DFT results

At the PBE level, PtTiTe4 in #10 shows a density of states within about 0.2 eV of the Fermi level of 0.578 states/eV per atom and a largest spin moment on one atom of 0.000 μB.
According to PBE, LaLuO3 (lanthanum lutetium oxide) in #156 (at 16 GPa) has a change in volume of -10.09 %.
At the PBE level, SnTi2PbO6 in #123 (remark: doubtful) shows an electron effective mass of 0.68 electron masses.
At the vdW-DF-C09 level, Sr2SeSO2 in #9 (remark: doubtful: it includes the strain energy of another functional's geometry) shows an energy relative to the R3m order of -20.10 meV/atom.
At the PBEsol level, Sn2PbCaSe6 in #123 shows a density of states within about 0.2 eV of the Fermi level of 0.427 states/eV per atom.
At the r2SCAN level, Si2N2O in Cmc21 (+3% biaxial strain in the (001) plane) shows a calculated band gap of 5.19 eV.
At the PBEsol level, Zn3LaSi2 in #191 (started as P63/m) shows a formation energy of -0.21 eV per atom.
According to PBE+D3(BJ), Ga4TeSe2S in #160 (-2.4% biaxial strain in the (0001) plane) has an electron effective mass of 0.33 electron masses.
At the PBE level, K2LaScTe4 in C2/m shows a transverse speed of sound in a polycrystal of 1.942 km/s and an elastic Debye temperature of 193.2 K.
At the revPBE level, NaNbO3 (sodium niobate) in #38 shows a calculated smallest direct gap of 2.991 eV. As measured, NaNbO3 (Pbcm) has a smallest direct gap of 4.45 eV (295 K, spectroscopic ellipsometry).
At the PBEsol level, NbHf2TiO8 in #35 (remark: doubtful: it includes the strain energy of another functional's geometry) shows a formation energy of -3.14 eV per atom.
According to PBEsol, Cd6S5Se in #8 (+3% biaxial strain in the (001) plane, other dimensions held) has a mean distance to the nearest neighbour of 2.580 Å, a shortest distance from Se to its first shell of neighbours of 2.656 Å and a longest distance from Se to its first shell of neighbours of 2.680 Å.
According to PBEsol, CuPd5P2As2 in Fmm2 (-1.2% biaxial strain in the (010) plane) has a lattice constant a of 7.591 Å, a lattice constant b of 8.359 Å, a lattice constant c of 10.86 Å, a density of 7.782 g/cm³, a mean distance to the nearest neighbour of 2.358 Å and a shortest distance from Cu to its first shell of neighbours of 2.346 Å.
According to mBJ, rhombohedral BiFeO3 in R3c (+2.4% biaxial strain in the (0001) plane) has an electron effective mass of 3.99 electron masses.
At the PBEsol level, AlB2-type scandium diboride (-1% uniaxial strain along [1-100]) (remark: without LO-TO splitting) shows a highest zone-center phonon of 805 cm⁻¹.
At the PBE+D3(BJ) level, SnMgO2 in #99 shows a volume of 17.2 Å³ per atom.
According to rSCAN, Al2Ga6NP7 in #6 (remark: doubtful: it includes the strain energy of another functional's geometry) has a formation energy of -0.52 eV per atom.
At the LDA level, NiFeB2 in #38 shows a density of states within about 0.2 eV of the Fermi level of 0.441 states/eV per atom, a mean Fermi velocity of 3.136 10⁵ m/s, a spin polarisation near the Fermi level of 6.14 % and a largest spin moment on one atom of 1.074 μB.
According to PBE, SiGe in #160 (+2.4% biaxial strain in the (0001) plane, other dimensions held) has a lowest optical phonon at the zone centre (negative if imaginary) of 93.72 cm⁻¹.
According to PBEsol, Cd5S2Se2Te in #119 (+1.5% biaxial strain in the (100) plane, other dimensions held) has a mean distance to the nearest neighbour of 2.624 Å, a shortest distance from S to its first shell of neighbours of 2.574 Å and a longest distance from S to its first shell of neighbours of 2.587 Å.
At the PBE level, Zn5SeTe4 in C2/m shows a density of states within about 0.2 eV of the Fermi level of 0.340 states/eV per atom.
According to PET-OMat-S (machine-learned potential), FePd in #12 has a formation energy of -0.05 eV per atom.
According to PBEsol, Hf2SnCaO6 in #123 (remark: doubtful) has an electron effective mass of 0.71 electron masses.
At the r2SCAN+D3(BJ) level, YTaO4 in P-4m2 (remark: without LO-TO splitting) shows a highest zone-center phonon of 684 cm⁻¹. In experiments on YTaO4 (C2/c), the highest zone-centre phonon is 825 cm⁻¹ (powder, Raman at room temperature).
According to PET-OMAD-S (machine-learned potential), Nb2HfC3 in #12 (C2/m order with 44% unlike pairs) has a formation energy of -0.79 eV per atom.
At the vdW-DF-cx level, TiCoNiAl in P4mm shows a magnetic moment of 0.00 μB per atom.
At the vdW-DF-cx level, Pt2LaKSb2 in #25 shows a calculated band gap of 0.00 eV.
According to revTPSS, HgPbTe2 in #166 (at 2 GPa) has a density of states within about 0.2 eV of the Fermi level of 0.338 states/eV per atom and a mean Fermi velocity of 6.642 10⁵ m/s.
According to PET-MAD-S 1.6 (machine-learned potential), InAl3N4 in #215 (at 3 GPa) has a lowest optical phonon at the zone centre (negative if imaginary) of 207.1 cm⁻¹.
At the PBE+D3(BJ) level, ZrHfS4 in #10 (+2% biaxial strain in the (100) plane, other dimensions held) (remark: doubtful) shows an electron effective mass of 0.66 electron masses.
At the LDA level, Sb4S3Te3 in #10 shows a formation energy of -0.19 eV per atom.
At the PBE level, Nb2TiWO8 in Cm (+1.5% uniaxial strain along [001]) shows a density of states within about 0.4 eV of the Fermi level of 0.361 states/eV per atom.